Computed values

crystal & space group & case & theory & remark & highest zone-center phonon frequency [cm-1] & experimental value \\
\hline
rhombohedral CrSiTe3 & R-3 & under uniaxial strain of +1.6% in the [1-100] direction & PET-OMat-S+D3(BJ) (machine-learned potential) & without LO-TO splitting & 499 & CrSiTe3 (R-3): highest zone-centre phonon = 518 cm⁻¹ (at a low temperature, by Raman spectroscopy, on a single crystal) \\
cubic HfCu4Au & F-43m & - & MACE-MPA-0 (machine-learned potential) & without LO-TO splitting & 301 & - \\